According to PBE+D3, the (010) surface of InGa2Al2As5 (space group Cm) (8.2 Å film) (remark: doubtful: it includes the strain energy of another functional's geometry) has a γ_surf of 0.7 J m-2.
At the DFT (r2SCAN) level, a neutral O vacancy in CdO (space group P42/mnm) (32-atom cell, O-rich) shows a ΔEf of 2.7 eV.
In the lab, RbAgHfTe3 (P21/m) shows a volume of 31.51 Å³/atom (diffraction). According to PET-OMat-S (machine-learned potential), RbAgHfTe3 (space group P2_1/m) has a mean atomic volume of 34 A^3/atom.
According to DFT-PBE, Hf2CN (space group C2/m) has a ΔEf of -1.4 eV/atom.